DFT results

formula	symmetry	measured	functional	volume per atom [Å3/atom]
wurtzite AlAs	No. 186	AlAs (F-43m): volume = 22.67 Å³/atom (diffraction)	r2SCAN+rVV10	22.7
rhombohedral BiLiCl6	No. 148	-	GGA-PBEsol	24.5